## Cd3Se2Te [Cmc21], -1.2% uniaxial strain parallel to [100]
PET-OMAD-S+D3(BJ) (machine-learned potential) results
remark: without LO-TO splitting
highest-frequency Γ mode without LO–TO splitting: 202 1/cm

## NiSi [F-43m], at 12 GPa
WC results
computed E_gap: 0.00 eV
measured: NiSi (Pnma) at ambient pressure: band gap 0 eV (a metal, no gap)

## Sc2Ba2CuO6 [I4/mmm]
MACE-MPA-0 (machine-learned potential) results
remark: without LO-TO splitting
highest-frequency Γ mode without LO–TO splitting: 706 1/cm

## Li4ZrTiSi2O10 [P4mm], -1.2% biaxial strain in the (001) plane
PBEsol results
conduction-band effective mass: 1.80 m0

## GaAlAs2 [Cm], ε = +1.6% along [100], all other strain components zero
PBEsol results
mean nearest-neighbour (NN) spacing: 2.471 Å
shortest bond length from Al to its first coordination sphere: 2.467 Å
longest Al–neighbour distance in the first coordination sphere: 2.485 Å

## SnGe3Se2Te2 [Pm], biaxially strained by -1% in the (001) plane
HSE06@PBE results
computed E_gap: 0.48 eV

## Na2TaNbO6 [R-3]
MACE-MPA-0 (machine-learned potential) results
remark: without LO-TO splitting
highest-frequency Γ mode without LO–TO splitting: 908 1/cm

## Li2PbO2 [C2/c]
SCAN results
volume per atom: 14.2 Å^3/atom

## Pb4SSe3 [I4/mmm]
SCAN results
remark: doubtful: it includes the strain energy of another functional's geometry
energy difference ΔE with respect to the P4/mmm ordered configuration: 0.002 meV atom⁻¹

## W2MoReS8 [P3m1], strained +4.5% in shear between [1-100] and [0001]
GFN1-xTB (tight binding) results
remark: doubtful: it relaxed to a cell whose proportions differ from the given one's by over 8%
electronic density of states near the Fermi level (within about 0.4 eV): 0.239 states/eV per atom
strain energy: 0.799 meV atom⁻¹
shearing stress (τ): 0.292 GPa

## PtCu5 [Cmmm]
PBEsol results
volume per atom: 12.1 Å^3/atom

## CdFeSeTe [R3m]
PBE results
remark: not the ground state
electronic density of states near the Fermi level (within about 0.2 eV): 1.162 states/eV per atom
⟨vF⟩: 1.153 10⁵ m/s
spin polarization ratio near the Fermi energy: -89.78 %
largest local magnetic moment (spin contribution): 3.371 μB

## LiPTeO6 [Imma]
r2SCAN+D3(BJ)-ATM results
enthalpy of formation: -1.59 eV per atom

## marcasite-type nickel diarsenide
PBE results
enthalpy of formation: -0.22 eV per atom

## rutile GeO2 [P42/mnm], +2% uniaxial strain along [001]
PBEsol results
unit-cell edge length a: 4.392 Å
cell length c: 2.941 Å
density: 6.123 g cm⁻³
mean nearest-neighbour (NN) spacing: 1.901 Å
shortest bond length from Ge to its first coordination sphere: 1.901 Å
longest Ge–neighbour distance in the first coordination sphere: 1.901 Å
measured: unstrained GeO2 (P42/mnm): a = 4.396 Å (298 K, X-ray powder diffraction); unstrained GeO2 (tetragonal, P42/mnm): density 6.239 g/cm³ (298 K)

## TiRu3Al6 [Amm2], pressurized to 10 GPa
MS2 results
electronic density of states near the Fermi level (within about 0.2 eV): 0.349 states/eV per atom

## sodium hexachlorotitanate(IV) (Na2TiCl6) [Fm-3m]
LAK results
remark: doubtful
reciprocal of the direction-averaged inverse hole effective mass: 1.437 m0

## Ba2TiSnO6 [Pmm2], ε = +1.6% along [001], all other strain components zero
r2SCAN results
conduction-band effective mass: 0.39 m0

## Ga2AsP [Cm]
rSCAN results
conduction-band effective mass: 0.17 m0

## Cr5Te8 [P-3m1]
LAK results
computed E_gap: 0.00 eV

## rock-salt lead monoselenide
PBEsol0 results
computed minimum vertical band gap: 1.284 eV
measured: smallest direct gap 0.29 eV (rocksalt, 300 K)

## TiRuIrAl [P4mm]
PBEsol results
volume per atom: 13.8 Å^3/atom

## Ge3Si3N8 [Imm2], +2.25% biaxial strain in the (100) plane
r2SCAN results
unit-cell edge length a: 5.589 Å
b-axis length: 5.781 Å
cell length c: 8.160 Å
density: 5.217 g cm⁻³
mean nearest-neighbour (NN) spacing: 1.876 Å
shortest bond length from Si to its first coordination sphere: 1.797 Å

## Co2PtPd2Ni3 [Pmm2], strained +4.5% in shear between [001] and [100]
PBE results
net magnetization: 0.89 Bohr magnetons per atom